First-principles data

Within DFT-r2SCAN, HfNbC2 (R-3m) is found to have a ΔHf of -0.89 eV per atom. Within HSE06+D3, SbSiTe3 (P-31m) is found to have a magnetization M of 0.00 μB per atom. aluminum metaborate (Pnma) was studied in DFT-r2SCAN, where its ΔHf equals -2.60 eV per atom. Tl3ScSi2Te6 (P-31c) was studied in r2SCAN+rVV10, where its magnetization M equals 0.00 μB per atom. Within DFT-r2SCAN, Ag2MgF8 (P4/mcc) is found to have a calculated density of 4.44 g/cm^3, a formation energy with respect to competing phases of 25 meV atom⁻¹ and an energy of cohesion of 3.19 eV per atom. ScHf2ZrOs4 (I4/mmm) (spin-orbit: if heavy) was studied in the Boltzmann equation for a metal (r2SCAN, scaled by Ziman's formula, with PBEsol's spin-orbit correction), where its r2SCAN Ziman electron-phonon resistivity at 77 K, SOC-corrected where applicable equals 0.56 micro-ohm cm. Cs2RbKHf2Mo2N8(1 0 1) surface (P21) was studied in DFT-r2SCAN, where its specific surface energy equals 1.14 J m-2. Within r2SCAN+rVV10, cesium dithionate (P63mc) is found to have a bulk elastic modulus of 19 GPa. In the lab, Cs2S2O6 (hexagonal) shows a bulk modulus of 14.97 GPa (293 K, adiabatic, Hill average of single-crystal constants, optical). CsSnBi(1 1 1) surface (C2221) was studied in DFT-r2SCAN, where its specific surface energy equals 0.17 J m-2. TiW2O8 (Cm) was studied in r2SCAN+U, where its ΔHf equals -2.44 eV per atom. Within G0W0@r2SCAN, Zr2CN (R-3m) is found to have a G0W0 quasiparticle lifetime of electrons 2 eV above the Fermi level of 8.9 fs, an inelastic mean free path of electrons at 2 eV from one-shot GW of 7.6 nm, an inelastic mean free path of electrons at 5 eV from one-shot GW of 1.1 nm, a quasihole lifetime at 2 eV from one-shot GW of 21.3 fs and a hole IMFP at 2 eV (G0W0) of 11.7 nm. Within r2SCAN+rVV10, chlorine trifluoride (Pnma) is found to have a mean atomic volume of 13.8 Å^3/atom. Experiment gives ClF3 (P21/c) a volume of 16.09 Å³/atom (diffraction). ZnBe4Se5 (I-4) was studied in DFT-r2SCAN, where its optical dielectric constant calculated with r2SCAN equals 5.75. Within r2SCAN+rVV10, CsGaSb4 (Pnma) (temperature: 300) is found to have a c-axis lattice thermal conductivity at 300 K from the Boltzmann transport equation with r2SCAN of 0.76 W/mK. Within DFT-HSE06, TlCuCd2Sb2S6 (I-42m) (temperature: 300) is found to have a lattice thermal conductivity along the c axis at 300 K (BTE, HSE06) of 0.47 W/mK. Within DFT-r2SCAN, CaMg2Rh (Pnma) is found to have a ΔHf of -0.39 eV per atom. Within DFT-HSE06, Sc3Al3C2O5 (P63/mmc) is found to have a smallest vertical energy difference, up to 5 eV, between the electron band and the next band near the conduction band edge in HSE06 of 0.00 eV and a limited electron density-of-states effective mass (HSE06) of 1.20 m_e. Within DFT-r2SCAN, PtAu4 (I4/m) is found to have a calculated density of 19.18 g/cm^3, a formation energy with respect to competing phases of 25 meV atom⁻¹, an energy of cohesion of 3.82 eV per atom and a Fermi-level density of states of 0.30 per eV per atom. Within r2SCAN+U, K2NiO3(2 2 1) surface (Cmcm) (non-spin-polarized) is found to have a specific surface energy of 0.49 J m-2. magnesium orthovanadate (R-3m) was studied in perturbation theory (r2SCAN), where its high-frequency dielectric constant ε∞ used in the AMSET calculation equals 3.5. CaRhH3 (Pm-3m) was studied in DFT-PBEsol, where its G equals 54 GPa and its Young modulus equals 140 GPa. TiSn2SiO6 (R3m) was studied in DFT-HSE06, where its ε_inf equals 6.17, its lowest optical phonon frequency at Γ equals -12 1/cm and its top of the phonon spectrum at Γ with the LO–TO correction applied equals 826 1/cm. Within DFT-PBEsol, germanium arsenide(3 1 1) surface (Fm-3m) is found to have a specific surface energy of 0.66 J m-2. LaBiFe2O6 (R3) was studied in HSE06, on the structure from r2SCAN+U, where its ε_inf equals 5.89.